Calculated properties

Crystal  Space group  Case  Theory  Remark  Result  experimental value
tetragonal MgScAlTe4  No. 82  +0.5% uniaxial strain along [110]  HSE06  -  theoretical Eg (direct) 2.514 eV; energy relative to the unstrained structure 0.094 meV/atom; σ (uniaxial, tension positive) 0.177 GPa  -
orthorhombic Mg3Zn2S2Te3  No. 44  -  HSE06  -  theoretical Eg (direct) 2.386 eV  -
rhombohedral Zn2LaBiO6  No. 148  -  evGW@r2SCAN  doubtful: differences from other cells or methods may come from unequal k-meshes, smearings or other settings  theoretical Eg (direct) 4.505 eV  -
BiOI  -  sheet, +2.25% biaxial strain in its plane  HSE06@PBE  -  theoretical Eg (direct) 2.492 eV  -
rhombohedral CsLiO8BrCl  No. 160  -  PBEsol  -  theoretical Eg (direct) 2.487 eV  -
cubic K4Ta3NbO12  No. 229  -1% biaxial strain in the (111) plane  HSE12  -  theoretical Eg (direct) 3.798 eV  -
monoclinic ScLaSe3  No. 11  -  HSE12  -  theoretical Eg (direct) 1.796 eV  -
Ba2InNbO6  Fm-3m  -  HSE06  -  theoretical Eg (direct) 5.270 eV  -
tetragonal Li2O  No. 136  -  QSGW  -  theoretical Eg (direct) 7.634 eV  -
Ba2UMgS6  Fm-3m  -  N12-SX  -  theoretical Eg (direct) 2.161 eV  -
tetragonal CdZn4Se5  No. 119  on the lattice of PbZn4Se5  TPSSh  -  theoretical Eg (direct) 1.575 eV  Cd0.2Zn0.8Se (alloy, zincblende, F-43m): band gap = 2.37 eV (film, 300 K, spectroscopic ellipsometry)
ZnAl2O4 spinel  No. 227  -1% uniaxial strain along [110]  HSE06  -  theoretical Eg (direct) 5.949 eV; direction-averaged hole mass mh (harmonic mean) 1.022 m_e; energy relative to the unstrained structure 0.977 meV/atom; σ (uniaxial, tension positive) -3.079 GPa  -
perovskite RbCaH3  -  +2.4% biaxial strain in the (001) plane, other dimensions held  HSE03  -  theoretical Eg (direct) 4.217 eV; energy relative to the unstrained structure 4.289 meV/atom; mean in-plane stress (negative in compression) 1.388 GPa  -
rhombohedral Sn7S5SeTe  No. 160  -  HSE06  -  theoretical Eg (direct) 0.378 eV  -
trigonal MoSSe  No. 156  -  DD-r2SCANH  -  theoretical Eg (direct) 1.433 eV  -
Ca5MgTe5S  Cm  +1.5% biaxial strain in the (100) plane, other dimensions held  HSE06  -  theoretical Eg (direct) 2.801 eV; direction-averaged hole mass mh (harmonic mean) 0.413 m_e; energy relative to the unstrained structure 3.711 meV/atom; mean in-plane stress (negative in compression) 1.336 GPa  -
monoclinic FePS  No. 14  -  GLLB-SC  -  theoretical Eg (direct) 1.258 eV  -
AgIn3P2Te2  P-4m2  -  CAM-B3LYP  -  theoretical Eg (direct) 3.298 eV  -
orthorhombic GaN  No. 42  -  HSE06  -  theoretical Eg (direct) 2.775 eV  GaN (2H, P63mc): band gap = 3.4 eV
rhombohedral Hg3Be2S5  No. 160  -  HSE06  -  theoretical Eg (direct) 1.032 eV  -
WMo3Se8  P-6m2  -  r2SCAN+D3(BJ)  -  theoretical Eg (direct) 1.374 eV  -
Pb2Sn2MgCdS6  C2  -  HSE06  -  theoretical Eg (direct) 1.102 eV  -
LaScOTe2  P4/nmm  -  TASK  -  theoretical Eg (direct) 0.249 eV  -
orthorhombic Zn2CdS3  No. 36  -  optB88-vdW  -  theoretical Eg (direct) 1.616 eV  -